First-principles data

We ran HSE06@PBE on AlGa2N3 (space group #156) (+1.5% isotropic strain within the (0001) plane) and found that its calculated lowest direct bandgap is 3.479 eV. In experiments on AlGa2N3 (alloy, P63mc), the band gap is 4.09 eV (film, photoluminescence peak).
When PbSi2C3 (space group #119) is calculated with DFT-LDA, the average volume per atom is 12.1 Å³/atom.